DFT results

DFT-HSE06 predicts that intermetallic LaZrZnCd (No. 139) (remark: without LO-TO splitting) has a highest-frequency Γ mode without LO–TO splitting of 181 cm-1.

DFT-PBEsol gives Y2SiSe (R-3m) (remark: without LO-TO splitting) a highest-frequency Γ mode without LO–TO splitting of 313 cm-1.

DFT-r2SCAN gives intermetallic Hf₅Pt₃ (No. 115) (remark: without LO-TO splitting) a highest-frequency Γ mode without LO–TO splitting of 231 cm-1.

DFT-HSE06 gives Cd₄HgSe₂Te₃ (No. 44) (remark: without LO-TO splitting) a highest-frequency Γ mode without LO–TO splitting of 175 cm-1.

DFT-r2SCAN gives MgHg₃SeTe₂S (No. 6) (remark: without LO-TO splitting) a highest-frequency Γ mode without LO–TO splitting of 339 cm-1.

DFT (LDA) gives the lithium thallium iodide LiTlI₂ (No. 63) (remark: without LO-TO splitting) a highest-frequency Γ mode without LO–TO splitting of 346 cm-1.

DFT-HSE06 predicts that PdGa (Pm-3m) (remark: without LO-TO splitting) has a highest-frequency Γ mode without LO–TO splitting of 146 cm-1.

DFT-r2SCAN predicts that HgZnC₄N₄S₄ (No. 82) (remark: without LO-TO splitting) has a highest-frequency Γ mode without LO–TO splitting of 2220 cm-1. In the lab, it shows a highest zone-centre phonon of 2158 cm⁻¹ (powder, FTIR absorption).

PET-OMat-S (machine-learned potential) predicts that the scandium indium aluminum nitride Sc₂InAlN₄ (No. 10) (remark: without LO-TO splitting) has a highest-frequency Γ mode without LO–TO splitting of 656 cm-1.

DFT-PBEsol predicts that CaGeAs2 (I-42d) (remark: without LO-TO splitting) has a highest-frequency Γ mode without LO–TO splitting of 284 cm-1.

DFT-PBEsol predicts that chalcopyrite AgInS₂ (+2% uniaxial strain along [100]) (remark: without LO-TO splitting) has a highest-frequency Γ mode without LO–TO splitting of 311 cm-1.

EAM (force field) gives intermetallic NiAgCu₃ (No. 44) (-1.5% biaxial strain in the (001) plane) (remark: without LO-TO splitting) a highest-frequency Γ mode without LO–TO splitting of 262 cm-1.

PET-OMat-S (machine-learned potential) gives the zinc aluminum boride ZnAl₂B₆ (No. 191) (remark: without LO-TO splitting) a highest-frequency Γ mode without LO–TO splitting of 919 cm-1.

PET-OMAD-S (machine-learned potential) gives Ga₂Al₂N₃Sb (No. 5) (remark: without LO-TO splitting) a highest-frequency Γ mode without LO–TO splitting of 615 cm-1.

DFT-HSE06 gives the potassium tantalum arsenide KTaAs₂ (No. 122) (remark: without LO-TO splitting) a highest-frequency Γ mode without LO–TO splitting of 304 cm-1.

DFT-r2SCAN gives the copper zinc aluminum selenide CuZnAlSe₃ (No. 8) (remark: without LO-TO splitting) a highest-frequency Γ mode without LO–TO splitting of 381 cm-1.